{"compound": "FeMoSi2", "space_group": "P21", "system": "(001) surface, 14.0 Å film", "method": "DFT-PBE", "DOS near EF (about ±0.2 eV) [states/eV per atom]": 0.840, "spin polarization P close to the Fermi level [%]": -12.45, "max. atomic spin moment ms [μB]": 1.525}
{"compound": "bcc iron", "space_group": "Im-3m, No. 229", "method": "DFT-PBE", "DOS near EF (about ±0.2 eV) [states/eV per atom]": 0.909, "average vF [10⁵ m/s]": 4.096, "spin polarization P close to the Fermi level [%]": 47.96, "max. atomic spin moment ms [μB]": 2.199, "measured": "ordered moment = 2.2 μB (for Fe, by neutron scattering)"}
{"compound": "211 MAX phase Zr2CAl(10-10) surface", "system": "8.5 Å thick film", "method": "DFT-PBE", "DOS near EF (about ±0.2 eV) [states/eV per atom]": 0.604}
{"compound": "oP10-iron tetraboride(010) surface", "system": "10.5 Å thick film", "method": "DFT (r2SCAN)", "DOS near EF (about ±0.2 eV) [states/eV per atom]": 0.269}
{"compound": "CoIrGeSi(100) surface", "space_group": "P2_1, No. 4", "system": "13.9 Å thick film", "method": "DFT (r2SCAN)", "DOS near EF (about ±0.2 eV) [states/eV per atom]": 0.636}
{"compound": "W2MoSi6", "space_group": "C2/m", "system": "(100) surface, 11.8 Å film", "method": "DFT-PBE", "DOS near EF (about ±0.2 eV) [states/eV per atom]": 0.336}
{"compound": "NbMoSe4", "space_group": "Cm", "system": "sheet, 2 layers", "method": "r²SCAN+rVV10", "DOS near EF (about ±0.2 eV) [states/eV per atom]": 0.550}
{"compound": "CuIr2(101) surface", "space_group": "I4/mcm, No. 140", "system": "5.3 Å thick film", "method": "DFT-PBE", "DOS near EF (about ±0.2 eV) [states/eV per atom]": 1.201}
{"compound": "TiWSi2", "space_group": "Imm2, No. 44", "method": "DFT-PBE", "DOS near EF (about ±0.2 eV) [states/eV per atom]": 0.362, "average vF [10⁵ m/s]": 5.218}
{"compound": "SnCuO2", "space_group": "P4mm, No. 99", "method": "LDA+U", "remark": "doubtful", "DOS near EF (about ±0.2 eV) [states/eV per atom]": 0.427, "average vF [10⁵ m/s]": 3.332}
{"compound": "NaTl-type ZnLi(111) surface", "system": "10.5 Å thick film", "method": "DFT (LDA)", "DOS near EF (about ±0.2 eV) [states/eV per atom]": 0.508}
{"compound": "NiPdGe2(110) surface", "space_group": "Pmm2, No. 25", "system": "4.8 Å thick film", "method": "DFT (r2SCAN)", "remark": "doubtful", "DOS near EF (about ±0.2 eV) [states/eV per atom]": 0.312}
{"compound": "ordered Sn0.25Si0.25Ge0.5", "space_group": "R3m, No. 160", "method": "PBE+D3", "DOS near EF (about ±0.2 eV) [states/eV per atom]": 0.047}
{"compound": "nickel", "system": "(0001)-oriented film, ca. 8 Å thick", "method": "DFT-PBE", "DOS near EF (about ±0.2 eV) [states/eV per atom]": 1.899, "spin polarization P close to the Fermi level [%]": -82.67, "max. atomic spin moment ms [μB]": 0.722}
{"compound": "Ni4As3Bi(100) surface", "space_group": "Imm2, No. 44", "system": "3.7 Å thick film", "method": "DFT-PBEsol", "DOS near EF (about ±0.2 eV) [states/eV per atom]": 0.511}
{"compound": "SnCuAs2(110) surface", "space_group": "I-42d, No. 122", "system": "8.2 Å thick film", "method": "DFT-PBE", "DOS near EF (about ±0.2 eV) [states/eV per atom]": 0.451}
{"compound": "NbTi2N3(110) surface", "space_group": "I4/mmm, No. 139", "system": "8.6 Å thick film", "method": "DFT-PBE", "DOS near EF (about ±0.2 eV) [states/eV per atom]": 0.486}
{"compound": "MnP-type tungsten phosphide(100) surface", "space_group": "Pnma, No. 62", "system": "11.5 Å thick film", "method": "DFT-PBEsol", "DOS near EF (about ±0.2 eV) [states/eV per atom]": 0.490}
{"compound": "NaCl-type scandium phosphide(001) surface", "system": "5.3 Å thick film", "method": "rSCAN", "remark": "doubtful", "DOS near EF (about ±0.2 eV) [states/eV per atom]": 0.038}
{"compound": "NiFeMn(11-20) surface", "space_group": "P3m1, No. 156", "system": "6.1 Å thick film", "method": "DFT-PBE", "remark": "doubtful", "DOS near EF (about ±0.2 eV) [states/eV per atom]": 1.589}
{"compound": "R8 Ge", "space_group": "R-3", "method": "DFT-PBEsol", "DOS near EF (about ±0.2 eV) [states/eV per atom]": 0.143}
{"compound": "MnP-type NiSi", "space_group": "Pnma", "system": "(110) surface, 4.2 Å film", "method": "DFT-PBEsol", "remark": "doubtful", "DOS near EF (about ±0.2 eV) [states/eV per atom]": 0.441}
{"compound": "rock-salt HfC", "space_group": "Fm-3m", "system": "(001) surface, 7.0 Å film", "method": "rVV10", "DOS near EF (about ±0.2 eV) [states/eV per atom]": 0.167}
{"compound": "In4CuAg(100) surface", "space_group": "I422, No. 97", "system": "6.8 Å thick film", "method": "DFT-PBEsol", "remark": "doubtful", "DOS near EF (about ±0.2 eV) [states/eV per atom]": 0.401}
{"compound": "zirconium", "system": "(111)-oriented film, about 10 Å thick, with titanium in place of the outermost zirconium", "method": "RPBE", "DOS near EF (about ±0.2 eV) [states/eV per atom]": 1.495, "spin polarization P close to the Fermi level [%]": 27.13, "max. atomic spin moment ms [μB]": 0.833}
{"compound": "MoN", "space_group": "P63/mmc", "system": "(10-10) surface, 7.4 Å film", "method": "r²SCAN+D3(BJ)-ATM", "DOS near EF (about ±0.2 eV) [states/eV per atom]": 0.571}
{"compound": "NbTiO4(010) surface", "space_group": "Cmmm, No. 65", "system": "6.8 Å thick film", "method": "DFT-PBEsol", "DOS near EF (about ±0.2 eV) [states/eV per atom]": 0.664}
{"compound": "CaF2-type nickel disilicide", "method": "DFT-PBE", "DOS near EF (about ±0.2 eV) [states/eV per atom]": 0.293, "average vF [10⁵ m/s]": 6.682}
{"compound": "Ge3Si2C", "space_group": "Imm2", "method": "PW91", "DOS near EF (about ±0.2 eV) [states/eV per atom]": 0.050}
{"compound": "bismuth", "system": "(11-20)-oriented film, ca. 12 Å thick", "method": "DFT-PBEsol", "remark": "doubtful", "DOS near EF (about ±0.2 eV) [states/eV per atom]": 0.134}
{"compound": "fcc palladium(110) surface", "system": "8.2 Å thick film", "method": "DFT (LDA)", "remark": "doubtful: the average over energy may be far from the value at the Fermi level itself, and can even change the other way", "DOS near EF (about ±0.2 eV) [states/eV per atom]": 2.239}
{"compound": "Ni2PtFe(110) surface", "space_group": "Imma, No. 74", "system": "4.2 Å thick film", "method": "DFT-PBEsol", "DOS near EF (about ±0.2 eV) [states/eV per atom]": 1.099, "spin polarization P close to the Fermi level [%]": -70.52, "max. atomic spin moment ms [μB]": 2.975}